Simulation summary

| crystal | symmetry | system | theory | remark | result | measured |
|---|---|---|---|---|---|---|
| TiVBr6 | P-31m | on the lattice of HfVBr6 | PET-OMat-S+D3(BJ) (machine-learned potential) | - | maximum zone-centre vibrational frequency of the computational cell 282.2 1/cm | - |
| ZrHf2SSe5 | P3m1 | at 0.5 GPa | rVV10 | - | mean atomic volume 25.0 A^3/atom | - |
| triclinic TaAs2 | No. 2 | - | MACE-MPA-0 (machine-learned potential) | - | mean atomic volume 18.2 A^3/atom | - |
| monoclinic Na2SiGeH6 | No. 6 | - | DFT-PBEsol | - | K0 16 GPa | - |
| monoclinic BeZnCd4S6 | No. 8 | - | DFT-PBEsol | - | direction-averaged optical dielectric constant 6.101; static refractive index n(0) averaged over directions 2.470 | - |
| hexagonal TaNi5 | No. 189 | - | MACE-MPA-0 (machine-learned potential) | without LO-TO splitting | top zone-centre optical mode 257 1/cm | - |
| NaInTe2 | P-4m2 | - | mTASK | doubtful | hole effective mass mh* harmonically averaged over directions 1.211 m_e | - |
| orthorhombic Ga4NAs3 | No. 38 | - | r²SCAN+D3(BJ) | - | mean atomic volume 19.3 A^3/atom | - |
| tetragonal Cd3S2Te | No. 119 | - | DFT (LDA) | - | mean atomic volume 26.5 A^3/atom | - |
| CuAu-ordered CuInS2 | No. 115 | - | SOGGA | - | ΔHf -0.48 eV/atom | CuInS2 (I-42d): formation enthalpy -221.7 kJ/mol |
| Al7N2P4As | R3m | - | DFT-PBEsol | - | ΔHf -0.52 eV/atom | - |
| tetragonal MgBeHg2Te4 | No. 121 | - | DFT-PBEsol | - | average electron effective mass 0.07 m_e | - |
| tetragonal RbK3Na4S4 | No. 107 | sheared by +1.8% between the [100] and [001] axes | r²SCAN+D4 | - | direction-averaged optical dielectric constant 3.260; static refractive index n(0) averaged over directions 1.806 | - |
| MgCu2SiS4 | Pmn21 | +1.5% biaxial strain in the (001) plane | DFT-r2SCAN | without LO-TO splitting | top zone-centre optical mode 507 1/cm | - |
| ZrAl3-type Pd3In | No. 139 | (100) biaxial strain, ε∥ = +2%, ε⊥ = 0 | PET-MAD-S 1.6 (machine-learned potential) | without LO-TO splitting | top zone-centre optical mode 176 1/cm | - |
| orthorhombic AlB2N3 | No. 44 | uniaxial strain ∥ [010]: -1% | DFT-PBEsol | without LO-TO splitting | top zone-centre optical mode 947 1/cm | - |